Simulation summary

With r²SCAN, we obtain for FeO2I (space group #12) a volume of 14.4 Å³/atom.
Calculations on CS2 (space group #136) with rev-vdW-DF2 (remark: doubtful) yield a hole mass (harmonic mean over directions) of 1.117 m_e.
With r²SCAN, we obtain for LaCoGe (space group P4/nmm) (-0.75% biaxial strain in the (001) plane) (remark: doubtful: it relaxed to a cell whose proportions differ from the given one's by over 8%) a volume of 20.9 Å³/atom. Experimentally, unstrained LaCoGe (P4/nmm) has a volume of 20.60 Å³/atom (diffraction).
Calculations on LuScSb (space group #139) with PET-OMat-S (machine-learned potential) yield a volume of 24.8 Å³/atom.
Calculations on Ru4CuNi (space group #156) with PBEsol yield a volume of 12.7 Å³/atom.
Calculations on C8H10P2 (space group #14) with r2SCAN+D3(BJ) (remark: doubtful: two programs disagree under rVV10) yield a lattice constant b of 7.731 Å and a lattice constant c of 9.614 Å.
Calculations on Rb2SeI6 (space group #225) with PBEsol (remark: doubtful) yield a mean electronic relative permittivity of 7.446 and a long-wavelength refractive index (mean over directions) of 2.729.
Calculations on B4BiAsSb2 (space group Amm2) with HLE17 yield a calculated band gap of 0.67 eV.
Calculations on K4CdCl6 (space group #167) (biaxially strained by +3% in the (0001) plane) with evGW0@r2SCAN yield a calculated band gap of 7.19 eV.
With r²SCAN, we obtain for In6GaAs7 (space group R3) an elastic constant C33 of 113.9 GPa, an elastic constant C44 of 27.14 GPa, a Poisson's ratio (Hill average) of 0.279, a Vickers hardness (empirical estimate) of 4.652 GPa, a longitudinal speed of sound in a polycrystal of 4.268 km/s and a transverse speed of sound in a polycrystal of 2.363 km/s.
With HSE06, we obtain for gamma-TiCu (space group P4/nmm) (+0.75% shear strain between [110] and [001]) a density of states within about 0.2 eV of the Fermi level of 0.437 states/eV per atom, a mean Fermi velocity of 4.753 10⁵ m/s, an energy relative to the unstrained cell of 0.241 meV/atom and a shear stress of 0.647 GPa.
With r2SCAN-L, we obtain for Ag3Cd2SbO6 (space group C2/m) (remark: doubtful) a hole mass (harmonic mean over directions) of 3.223 m_e.
Calculations on Pt4NiCu5 (space group P4/mmm) (on the lattice of Pt4AuCu5) with vdW-DF-C09 yield a density of states within about 0.2 eV of the Fermi level of 1.045 states/eV per atom, a spin polarisation near the Fermi level of -22.63 % and a largest spin moment on one atom of 0.358 μB.
Calculations on Li4HF3 (space group #221) with LDA (remark: doubtful) yield a mean electron mass of 1.31 m_e.
Calculations on Zn2SnPbAs2Sb2 (space group #1) with PBEsol yield a density of states within about 0.4 eV of the Fermi level of 0.185 states/eV per atom and an energy relative to the C2 order of 11.42 meV/atom.
With r2SCAN+D3(BJ), we obtain for C6H6Br2N2O (space group P-1) a volume of 11.6 Å³/atom.